Computed values

r2SCAN meta-GGA gives B2 RuGa (Pm-3m) a cell volume per atom of 14 Å³ per atom. In experiments on it, the volume is 13.64 Å³/atom (diffraction).
r2SCAN meta-GGA predicts that the tantalum molybdenum titanium silicide Ta2MoTiSi4 (Pmm2) has a cell volume per atom of 15 Å³ per atom.
DFT (PBEsol) predicts that TiCu intermetallic (P-6m2) has a cell volume per atom of 14 Å³ per atom. Experiment gives TiCu (P4/mmm) a volume of 14.08 Å³/atom (diffraction).
DFT (PBE) gives Zr2FeSe2S2 (Cm) (+1% biaxial strain in the (001) plane) a cell volume per atom of 22 Å³ per atom.
PET-OMat-S (machine-learned potential) predicts that BaFe2HfO6 (P4/mmm) has a cell volume per atom of 12 Å³ per atom.
PET-OMAD-S (machine-learned potential) predicts that the cadmium beryllium selenide Cd2BeSe3 (P3m1) has a cell volume per atom of 24 Å³ per atom.
optB88-vdW predicts that the scandium gallium indium nitride Sc2GaIn3N6 (Cm) has a cell volume per atom of 12 Å³ per atom.
DFT (PBE) predicts that the iron cobalt nickel boride FeCo2NiB4 (Pm) (-3% biaxial strain in the (100) plane) has a cell volume per atom of 8 Å³ per atom.
MACE-MPA-0 (machine-learned potential) predicts that beta-zirconium (Im-3m) has a cell volume per atom of 23 Å³ per atom. Measurements on Zr (Im-3m) find a volume of 23.72 Å³/atom (diffraction).
PBE+D3(BJ) gives TaTiS3Te (P3m1) (at 0.5 GPa) a cell volume per atom of 20 Å³ per atom.
revPBE predicts that SbGaN2 (P3m1) (remark: doubtful: it relaxed to a cell whose proportions differ from the given one's by over 8%) has a cell volume per atom of 19 Å³ per atom.
MACE-MPA-0 (machine-learned potential) gives the scandium indium aluminum nitride ScInAlN3 (P3m1) (-0.75% biaxial strain in the (10-10) plane) a cell volume per atom of 11 Å³ per atom.
PBE+D3(BJ) predicts that AuGa3 intermetallic (P63/mmc) has a cell volume per atom of 18 Å³ per atom.
PBE+D3(BJ) predicts that the gold indium oxide AuInO2 (P3m1) has a cell volume per atom of 16 Å³ per atom.
DFT (PBEsol) gives the magnesium zinc oxide MgZnO2 (R-3m) a cell volume per atom of 10 Å³ per atom.
GFN1-xTB (tight binding) gives Mo2S3Se (P3m1) (remark: doubtful: it relaxed to a cell whose proportions differ from the given one's by over 8%) a cell volume per atom of 18 Å³ per atom.
MACE-MPA-0+D3(BJ) (machine-learned potential) gives Ga4Te2SeS (Pm) a cell volume per atom of 26 Å³ per atom.
r2SCAN+D3(BJ) gives W2Nb2Se7Te (Pm) (-3% biaxial strain in the (001) plane) a cell volume per atom of 21 Å³ per atom.
SevenNet-l3i5 (machine-learned potential) gives Sr2AlNbO6 (strontium aluminum niobate) (P4/mmm) a cell volume per atom of 13 Å³ per atom.
MACE-MPA-0+D3(BJ) (machine-learned potential) gives the lead tin titanium oxide Pb2SnTiO6 (P4mm) a cell volume per atom of 13 Å³ per atom.
PET-OMat-S (machine-learned potential) predicts that the lanthanum chromium germanide LaCrGe3 (P63/mmc) (-3% uniaxial strain along [11-20]) has a cell volume per atom of 19 Å³ per atom. Experiment gives unstrained LaCrGe3 (P63/mmc) a volume of 19.20 Å³/atom (295 K, diffraction).
r2SCAN+D3(BJ) predicts that InAlPAs (Pmm2) has a cell volume per atom of 24 Å³ per atom.
DFT (PBEsol) predicts that Al (Fm-3m) has a cell volume per atom of 16 Å³ per atom. In the lab, it shows a volume of 16.60 Å³/atom (diffraction).
PBE+D3(BJ) predicts that Ge2SSe3 (P3m1) has a cell volume per atom of 22 Å³ per atom.